DFT results

| formula | space group | system | method | energy of formation [eV/atom] | lab value |
|---|---|---|---|---|---|
| Nb2WO6(SeO3)2 | R-3 | no spin | HSE06+D3 | -1.8 | - |
| BaRh$_2$B$_2$ | Fddd | - | DFT-PBEsol | -0.5 | - |
| Lu$_2$Os | I4/mcm | - | DFT-PBE | -0.3 | - |
| RuSb$_2$Te | P-1 | - | DFT-r2SCAN | -0.3 | - |
| neptunium trioxide | I4/mcm | - | DFT-r2SCAN | -3.0 | - |
| SbAsO$_4$ | P2$_1$/m | - | DFT-r2SCAN | -1.4 | - |
| Ti$_3$As$_4$Se$_2$S$_4$ | P-3m1 | - | DFT-r2SCAN | -1.0 | - |
| LiNiSn$_2$ | Fm-3m | - | r2SCAN+rVV10 | -0.1 | - |
| uranium tetraaluminide | I4/mmm | nonmagnetic calculation | DFT-r2SCAN | 0.1 | UAl4 (Imma): formation enthalpy = -130.5 kJ/mol (powder, 293 K, acid solution calorimetry) |
| InGaTeO6 | P42nm | - | HSE06+D3 | -1.5 | - |
| Ba$_2$HgTeO$_6$ | R-3 | - | r2SCAN+rVV10 | -2.0 | - |
| CaLaSi | P63/mmc | - | DFT-r2SCAN | -0.5 | - |
| NaNi$_2$P$_2$ | I4/mmm | - | DFT-PBE | -0.5 | - |
| NaBa3TaO6 | R-3c | - | DFT-r2SCAN | -3.0 | - |
| Sc$_2$Ni$_3$Sn$_2$ | R3m | - | DFT-r2SCAN | -0.6 | - |
| Na$_9$Li$_{19}$Si$_7$O$_{28}$ | P1 | - | DFT-r2SCAN | -2.4 | - |
| CsCuSnBr$_6$ | P1 | - | r2SCAN+rVV10 | -1.0 | - |
| CdBe15S16 | I-43m | - | DFT-r2SCAN | -1.2 | - |
| magnesium antimonate | P-31m | - | DFT-r2SCAN | -1.9 | MgSb2O6 (P42/mnm): formation enthalpy = -1733 kJ/mol, or -1.996 eV per atom (at 298 K, from the Gibbs energy and entropy) |
| SrTaN$_2$ | R-3m | - | DFT-PBE | -1.0 | - |
| lithium indium oxide | R-3m | - | DFT-r2SCAN | -1.9 | - |
| yttrium oxytungstate | P-42$_1$m | - | DFT-r2SCAN | -3.3 | Y2WO6 (P2/c): formation enthalpy = -2929 kJ/mol, or -3.373 eV/atom |
| RaPdZn | P-6m2 | - | DFT-r2SCAN | -0.5 | - |
| sodium cadmium phosphate | Fdd2 | - | r2SCAN+rVV10 | -2.2 | - |